[r²SCAN] PtNi2Pb4 (R-3m): density ρ = 12.55 g cm⁻³, mean nearest-neighbour distance = 2.720 Å, unit-cell parameter a = 4.332 Å, c-axis length = 27.86 Å, average distance from the Pb site to its first coordination shell = 2.985 Å
[r²SCAN] Lu2S2Te (No. 164): modulus of rigidity (Hill average) = 26.19 GPa, Hill-averaged Young's modulus = 69.87 GPa, elastic tensor component C11 = 100.1 GPa, elastic tensor component C12 = 60.09 GPa, elastic tensor component C13 = 51.41 GPa
[MS-PBEl] ZrNi2Sn (P63/mmc): mean density of states in a window of roughly ±0.2 eV centred on E_F = 0.666 states/eV per atom
[HSE] MgZn3S4 (No. 215): density ρ = 3.509 g cm⁻³, mean nearest-neighbour distance = 2.367 Å, unit-cell parameter a = 5.485 Å, mean distance d_avg of the 4 nearest atoms from the S site = 2.376 Å
[HSE] Mn2Al3Ga3 (No. 21), under biaxial strain of +1.2% in the (001) plane (remark: doubtful): strain-induced change in total energy = 1.966 meV atom⁻¹, mean in-plane stress σ_∥ (positive = tensile) = 1.535 GPa
[LDA] TiSTe (No. 39): mean density of states in a window of roughly ±0.2 eV centred on E_F = 0.524 states/eV per atom
[GGA-PBEsol] Mn3Pt4Ni (No. 65): calculated energy gap = 0.00 eV
[GGA-PBEsol] manganese(II) antimonate (No. 162): magnetization M = 0.56 μB per atom [expt.: saturation moment per atom 0.5444 μB (powder, in a saturating field, 2.4 K, pulsed-field magnetisation up to 25 T)]
[GGA-PBEsol] Ru2CoAl3 (P4/mmm): mean density of states in a window of roughly ±0.2 eV centred on E_F = 0.676 states/eV per atom
[PET-MAD-S 1.6 (machine-learned potential)] Zr2BiAs (No. 166): average volume per atom = 23.3 Å³/atom
[r²SCAN] ScCuAlSn (Pmmm): mean density of states in a window of roughly ±0.2 eV centred on E_F = 0.300 states/eV per atom, average Fermi velocity = 7.809 10⁵ m/s, modulus of rigidity (Hill average) = 58.87 GPa, Hill-averaged Young's modulus = 145.5 GPa, Poisson's ratio (Voigt–Reuss–Hill average) = 0.236, v_L (polycrystal) = 5.356 km s⁻¹
[rev-vdW-DF2] PtSCl2 (No. 2), under biaxial strain of -2.4% in the (100) plane: average volume per atom = 22.2 Å³/atom
[MACE-MPA-0 (machine-learned potential)] Ti2Pt2InSb (No. 122): E_form = -0.75 eV per atom
[GGA-PBEsol] Ga5Al3N4As4 (No. 160), lattice fixed to that of Ga5Al3N4P4: mean density of states in a window of roughly ±0.4 eV centred on E_F = 0.113 states/eV per atom
[r²SCAN] Al7P6Sb (No. 8), under uniaxial strain of -0.75% in the [010] direction: unit-cell parameter a = 13.06 Å, b lattice parameter = 3.909 Å, c-axis length = 11.85 Å, density ρ = 2.740 g cm⁻³, mean nearest-neighbour distance = 2.385 Å, shortest bond length from P to its first coordination sphere = 2.354 Å
[GFN1-xTB (tight binding)] TaWMo2S8 (Cm), -2.4% biaxial strain in the (100) plane: average volume per atom = 16.4 Å³/atom